DFT results

Sc2ZrCo3 in P4/mmm | GGA-PBEsol | density of states within about 0.4 eV of the Fermi level 0.638 states/eV per atom | spin polarisation near the Fermi level 13.66 % | largest spin moment on one atom 0.596 μB
inverse perovskite La3InO, at 1.5 GPa | r2SCAN meta-GGA | lattice constant a 5.051 Å | density 7.054 g/cm³ | mean distance to the nearest neighbour 2.735 Å | shortest distance from O to its first shell of neighbours 2.526 Å | longest distance from O to its first shell of neighbours 2.526 Å | change in volume -2.020 % [observed: La3InO (Pm-3m) at ambient pressure: a = 5.19 Å (powder)]